Formula	Space group	Case	experimental value	Method	Remark	Result
Na3LiO2	Pn-3m	-	-	PBEsol	-	enthalpy of formation -1.31 eV/atom
hawleyite (CdS)	-	-	CdS (P63mc): longitudinal speed of sound 4.5 km/s (300 K), transverse speed of sound 1.8 km/s (300 K), Debye temperature 216 K (calorimetric, low-temperature limit, T = 0; Mn impurity present); CdS (hexagonal, P63mc): Poisson's ratio 0.38 (polycrystal, 293 K)	PBEsol	-	Hill-averaged Poisson ratio 0.370; polycrystalline P-wave velocity 4.190 km s⁻¹; shear sound speed (polycrystalline) 1.903 km s⁻¹; ΘD (elastic) 218.9 K
TiTaCu2	P-6m2	-	-	PBE	-	theoretical band gap 0.00 eV
w-AlN	-	-	-	BLYP	-	hole effective mass (harmonic mean over directions) 0.628 m₀
CaPd2P2	I4/mmm	-	-	PBEsol	-	average DOS within approximately ±0.2 eV of the Fermi level 0.361 states/eV per atom; orientationally averaged unscreened plasma frequency 5.069 eV; unscreened plasma energy in the basal plane 4.453 eV; free-carrier plasma energy in the c direction 6.119 eV; product of resistivity and electron mean free path, averaged over directions 12.99 10⁻¹⁶ Ω m²; in-plane ρλ product 15.96 10⁻¹⁶ Ω m²
LiAl3	Pm-3m	on the lattice of RhAl3	-	PBEsol	-	average DOS within approximately ±0.2 eV of the Fermi level 0.298 states/eV per atom; mean Fermi speed 11.79 10⁵ m/s
zinc-blende BP	F-43m	+0.5% uniaxial strain along [111]	unstrained BP (F-43m): density 2.9 g/cm³; unstrained BP (zinc blende, F-43m): a = 4.538 Å (single crystal, 100 K, single-crystal XRD)	PBEsol	-	lattice parameter along the a axis 4.529 Å; ρ 2.988 g cm⁻³; nearest-neighbor distance averaged over all atoms 1.959 Å; shortest bond length from B to its first coordination sphere 1.959 Å; longest B bond length in the first coordination shell 1.966 Å; mean strain normal to the load axis -0.048 %
Nb	Im-3m	-	a = 3.301 Å (bcc, 293 K, hydrogen free), density 8.57 g/cm³ (at STP)	PBEsol	-	lattice parameter along the a axis 3.270 Å; ρ 8.824 g cm⁻³; nearest-neighbor distance averaged over all atoms 2.832 Å; shortest bond length from Nb to its first coordination sphere 2.832 Å; longest Nb bond length in the first coordination shell 2.832 Å
GaAl2N3	I4/mmm	-1.5% biaxial strain in the (100) plane	-	PBEsol	-	Hill-averaged Poisson ratio 0.198; polycrystalline P-wave velocity 10.21 km s⁻¹; shear sound speed (polycrystalline) 6.262 km s⁻¹; ΘD (elastic) 1009 K
HfZr2N3	P-3m1	-	-	PBEsol	-	enthalpy of formation -1.92 eV/atom
rock-salt NaI	-	-	band gap 5.9 eV (at an uncertain temperature)	GW (G₀W₀@LDA)	-	theoretical band gap 5.64 eV
ferroelectric LiNbO3	-	-	volume 10.61 Å³/atom (293 K, diffraction)	PET-OMAD-S (machine-learned potential)	-	cell volume per atom 10.5 Å^3/atom
GaAlN2	R-3m	+1.6% uniaxial strain along [0001]	-	PBE	-	cell volume per atom 9.2 Å^3/atom
BeZnS2	R3m	+1.5% uniaxial strain along [0001]	-	PBEsol	without LO-TO splitting	maximum zone-center phonon frequency (no LO-TO splitting) 560 cm-1
Ti2CN	P4/mmm	-	-	PBEsol	-	cell volume per atom 9.6 Å^3/atom
Ag2H	P-3m1	-	-	r2SCAN	-	theoretical band gap 0.00 eV
HfSiC2	P3m1	-	-	PBEsol	without LO-TO splitting	maximum zone-center phonon frequency (no LO-TO splitting) 785 cm-1
hexagonal VB2	-	-	bulk modulus 322 GPa	PBEsol	-	incompressibility 300 GPa
L12 ScAl3	Pm-3m	-	-	PET-MAD-S 1.6 (machine-learned potential)	-	lowest optical-branch frequency at the BZ center (negative for an imaginary mode) 222.8 cm-1
GeSi2	I-4m2	-	-	PBEsol	-	lowest optical-branch frequency at the BZ center (negative for an imaginary mode) 93.48 cm-1; Tr(κL)/3 at 300 K 60.69 W/(m K); κL (⊥ c, 300 K) 68.18 W/(m K); average lattice thermal conductivity of the isotopically pure crystal at 300 K 68.49 W/(m K)
HfNbB4	Pmmm	-	-	PBE	-	cell volume per atom 9.6 Å^3/atom
B3 BeTe	-	-	BeTe (F-43m): C11 89 GPa (film, Raman frequencies of folded acoustic phonons)	PET-OMAD-S (machine-learned potential)	-	VRH shear modulus G 38.49 GPa; polycrystalline Young's modulus (Hill) 94.63 GPa; elastic constant C11 94.38 GPa; elastic constant C12 40.22 GPa; elastic constant C44 48.72 GPa; Hill-averaged Poisson ratio 0.229
rock-salt YAs	Fm-3m	-	-	PBEsol	-	electron-phonon coupling constant λ 0.107; electron mean free path λ (300 K) 29.25 nm
chalcopyrite AgAlSe2	I-42d	-	volume 23.83 Å³/atom (diffraction)	PET-OMAD-S (machine-learned potential)	-	cell volume per atom 24.1 Å^3/atom